Simulation summary

Compound; Space group; System; Method; Result; measured
Ga3OCl5; P21/c; (0 1 0) surface; r²SCAN+rVV10; specific surface energy 0.1 J/m2; -
MnOs3Al2; P-3m1; -; DFT-r2SCAN; net magnetic moment μ 0.0 μB/atom; -
PtAuInBi; P3m1; -; DFT-r2SCAN; "shear modulus G 25 GPa; E 70 GPa"; -
HgAs2O6; P-31m; -; r²SCANh; average volume per atom 11 Å³/atom; volume = 11.28 Å³/atom (293 K, diffraction)
CuBe2BS4; I-4; carriers: electrons; PBEsol, with the gap widened to HSE06's; "ion-clamped dielectric constant (Eg increased to the HSE06 value) 5.9; ε_static (Eg widened to the HSE06 value) 7.9"; -
Zr4P3Te2; P-3m1; -; r²SCAN+D4; net magnetic moment μ 0.0 μB/atom; -
cubic palladium disulfide; -; (5 1 1) surface; DFT-r2SCAN; specific surface energy 0.3 J/m2; -
MgRhIrS4; Imma; temperature: 300, mass of: Rh, mass: 192.2; Boltzmann equation in PET-MAD, on a structure that the potential relaxed and DFT didn't, with Rh's mass set to 192.2; "relative coherence contribution to the lattice thermal conductivity at 300 K (BTE, machine-learned potential, mass of one element modified) 0.83 %; proportion of heat-carrying phonon scattering due to 4-phonon interactions at 300 K (Peierls-Boltzmann equation, machine-learning force field, one element assigned a different mass) 2.3 %; Λ50 at 300 K (phonon BTE, MLIP, mass of one element changed) 191.8 nm; a-axis lattice thermal conductivity at 300 K (BTE, machine-learned potential, atomic mass of one element modified) 19.24 W/m-K; lattice thermal conductivity along the b axis at 300 K from the Boltzmann transport equation using a machine-learning potential with the atomic mass of one element changed 18.50 W/m-K; lattice thermal conductivity along the c axis at 300 K (BTE, machine-learning potential) with the atomic mass of one element changed 18.04 W/m-K"; -